Task: estimate the vdW-DF2 result for cubic titanium(IV) sulfide [Pa3̄, No. 205].
Answer: formation energy per atom -1.2 eV/atom
In experiments on TiS2 (P-3m1), the formation enthalpy is -426.9 kJ/mol (powder, combustion calorimetry).

Q: What does PBEsol give for tetragonal CrCu₂ [I4/mmm, No. 139]?
A: The formation energy per atom is 0.4 eV/atom.

Q: What does LDA give for triclinic C₈H₇BrO₂ [P1̄, No. 2] (remark: doubtful: it includes the strain energy of another functional's geometry)?
A: The formation energy per atom is -0.3 eV/atom.

Task: estimate the vdW-DF-C09 result for rhombohedral Ag₂Cu₅ [R3̄m, No. 166] (remark: doubtful: it includes the strain energy of another functional's geometry).
Answer: formation energy per atom 0.1 eV/atom

Task: estimate the HSE06 result for trigonal Hf₅Mo₄ [P3̄m1, No. 164].
Answer: formation energy per atom 0.0 eV/atom

Task: estimate the PET-MAD-S 1.6 (machine-learned potential) result for monoclinic Sn₄Ge₂S₃Te₃ [P2/m, No. 10].
Answer: formation energy per atom -0.2 eV/atom

Task: estimate the PET-MAD-S 1.6 (machine-learned potential) result for cubic Nb₆GaGe [Pm3̄, No. 200].
Answer: formation energy per atom -0.3 eV/atom

Task: estimate the PBEsol result for Ba2PdHg3Ga4 [P-4m2].
Answer: formation energy per atom -0.5 eV/atom

Task: estimate the PET-OMAD-S (machine-learned potential) result for Sc5GaN6 [P4/mmm].
Answer: formation energy per atom -1.8 eV/atom

Q: What does vdW-DF-cx give for Ti2Co2In [P4/mbm] (remark: doubtful: it includes the strain energy of another functional's geometry)?
A: The formation energy per atom is -0.4 eV/atom.

Q: What does LDA give for tetragonal CoPt₂Cu [P4/mmm, No. 123] (remark: doubtful: it includes the strain energy of another functional's geometry)?
A: The formation energy per atom is -0.1 eV/atom.

Q: What does LDA give for Au2In [P63/mmc]?
A: The formation energy per atom is -0.1 eV/atom.